formula & symmetry & case & theory & result & expt. \\
\hline
H1 Lu1 Se1 & P-6m2, No. 187 & - & HSEsol & calculated minimum direct band gap 2.606 eV; median photon energy hν for optical transitions 6.076 eV & - \\
C7H3F2N & P21/m, No. 11 & at a pressure of 1 GPa & HSE06+D3(BJ) & calculated minimum direct band gap 4.421 eV & - \\
C1 N2 O1 Te2 & P212121, No. 19 & - & rev-vdW-DF2 & calculated minimum direct band gap 0.590 eV & - \\
Li1 Mg1 Rb1 Te2 & I-4m2, No. 119 & - & HSE06 & calculated minimum direct band gap 3.238 eV; reciprocal of the direction-averaged inverse hole effective mass 0.780 mₑ & - \\
C5H5ClIN & P21/m, No. 11 & under uniaxial strain of -2.25% in the [001] direction & HSE06+D3 & calculated minimum direct band gap 3.111 eV; reciprocal of the direction-averaged inverse hole effective mass 3.183 mₑ & - \\
Br2 Cl2 Mg1 Rb2 & I4/mmm, No. 139 & - & DD-RSH-CAM & calculated minimum direct band gap 7.603 eV & - \\
As1 La2 O8 P1 & I-4, No. 82 & - & vdW-DF-cx & calculated minimum direct band gap 4.366 eV & - \\
TiZrO4 & C2/m & +1.5% uniaxial strain along [001] & HSE06 & calculated minimum direct band gap 5.022 eV; median photon energy hν for optical transitions 8.784 eV & unstrained TiZrO4 (alloy, Pbcn): band gap = 3.65 eV (diffuse reflectance at room temperature) \\